tetragonal bismuth (#129) by rSCAN => volume 34.5 Å³/atom [measured: Bi (R-3m): volume 34.99 Å³/atom (4 K, diffraction)]
orthorhombic RbMn₄VO₇ (#36) by PBE+U => volume 13.3 Å³/atom
tetragonal ordered Ba₀.₅Sr₀.₅Hf₀.₅Zr₀.₅O₃ (#131) by r2SCAN+D3(BJ)-ATM => volume 14.3 Å³/atom
hexagonal tungsten disulfide (#194), +3% biaxial strain in the (0001) plane by r2SCAN+D3(BJ)-ATM => volume 19.1 Å³/atom [measured: unstrained WS2 (P63/mmc): volume 17.68 Å³/atom (diffraction)]
Ta2WPtSi4 (Pm) by DFT-PBE => volume 15.2 Å³/atom
tetragonal TaGeSi (#123) by SevenNet-l3i5 (machine-learned potential) => volume 15.4 Å³/atom
monoclinic ordered ScAl₀.₅Ga₀.₅O₃ (#8) by MACE-MPA-0 (machine-learned potential) => volume 11.3 Å³/atom
NbWMoSi6 (Fmm2) by rev-vdW-DF2 => volume 14.0 Å³/atom